We ran vdW-DF-C09 on triclinic HgAgKS2 (P1, No. 1) (remark: doubtful: it includes the strain energy of another functional's geometry) and found that its energy relative to the C2/m order is 5.163 meV/atom.
We ran r2SCAN on trigonal Hg2SrBaSb2 (P-3m1, No. 164) (at 2 GPa) and found that its volume is 30.5 Å³ per atom.
We ran PBEsol on C15 Co2Hf (Fd-3m, No. 227) and found that its net moment is 0.09 μB per atom.
As measured, WS2 (phase not stated) has a band gap of 1.35 eV (298 K, bulk). We ran LDA (VWN) on 1T-WS2 (P-3m1) and found that its calculated band gap is 0.00 eV.
When orthorhombic Au3Zr (Pmmn, No. 59) is calculated with r2SCAN, the bulk modulus is 158 GPa.
When Ti2W10Al3Cu (Fmm2) (+1.5% biaxial strain in the (001) plane) is calculated with r2SCAN, the density of states within about 0.4 eV of the Fermi level is 0.745 states/eV per atom, the energy relative to the unstrained cell is 10.54 meV/atom and the mean in-plane stress, positive in tension is 7.185 GPa.
We ran PBEsol on cubic TaNa2Br6 (Fm-3m, No. 225) and found that its energy of formation is -1.22 eV per atom.
When Sn3VN (C2/m) is calculated with PET-OMAD-S (machine-learned potential), the bulk modulus is 66 GPa.
We ran rev-vdW-DF2 on BiSeBr (P21/m) and found that its median energy of the optical transitions is 3.650 eV.
When hanawaltite (Hg7O3Cl2) (biaxially strained by -2% in the (001) plane) is calculated with DSH+SOC, the calculated smallest direct gap is 2.253 eV.
We ran AM05 on rhombohedral CuV3Sc2 (R-3m, No. 166) and found that its calculated band gap is 0.00 eV.
We ran r2SCAN on A15 AlV3 (biaxially strained by +1% in the (001) plane) (remark: doubtful) and found that its energy relative to the unstrained cell is -1.752 meV/atom.
We ran SevenNet-l3i5+D3(BJ) (machine-learned potential) on Sn2SSe3 (C2/m) (C2/m order with 46% unlike pairs) and found that its energy of formation is -0.29 eV per atom.
When B6Bi (R-3m) is calculated with PBEsol, the lowest optical phonon at the zone centre (negative if imaginary) is 117.8 cm⁻¹.
In the lab, WMgO4 (P2/c) shows a volume of 10.98 Å³/atom (diffraction). When wolframite-type WMgO4 (P2/c, No. 13) is calculated with SevenNet-0 (machine-learned potential), the volume is 11.5 Å³ per atom.
When monoclinic FeTeSe (P2/m, No. 10) is calculated with PET-OMat-S (machine-learned potential), the lowest optical phonon at the zone centre (negative if imaginary) is 122.7 cm⁻¹.
When monoclinic POF (P2_1, No. 4) (ε_[001] = +1.2%, uniaxial) is calculated with GLLB-SC, the hole mass (harmonic mean over directions) is 1.432 m_e.
When hexagonal InScS2 (P6_3/mmc, No. 194) (+1% biaxial strain in (10-10), no Poisson relaxation) is calculated with HSE06, the calculated smallest direct gap is 2.188 eV, the hole mass (harmonic mean over directions) is 0.302 m_e, the energy relative to the unstrained cell is 1.783 meV/atom and the mean in-plane stress, positive in tension is 1.234 GPa.
When cubic AlPtCuRu (F-43m, No. 216) is calculated with PET-OMat-S (machine-learned potential), the energy of formation is -0.16 eV per atom.
When orthorhombic InHf3P (Cmcm, No. 63) (ε_[010] = +2.4%, uniaxial) is calculated with r2SCAN, the density of states within about 0.2 eV of the Fermi level is 0.653 states/eV per atom.
We ran HSE06 on IrIn2BiO8 (Cmmm) (+1.6% biaxial strain in the (001) plane) and found that its largest spin moment on one atom is 1.214 μB.
When hexagonal Ag3Dy3Si2Ge (P-62m, No. 189) is calculated with PET-OMat-S (machine-learned potential), the shear modulus (Hill average) is 47.95 GPa, the Young's modulus (Hill average) is 121.2 GPa, the elastic constant C11 is 137.4 GPa, the elastic constant C12 is 44.96 GPa, the elastic constant C13 is 68.68 GPa and the elastic constant C33 is 134.6 GPa.
When double perovskite WCoSr2O6 (I4/m, No. 87) is calculated with PBEsol, the calculated band gap is 0.00 eV.
We ran r2SCAN on orthorhombic Pb3MgSe2Te2 (Cmmm, No. 65) and found that its calculated smallest direct gap is 0.649 eV.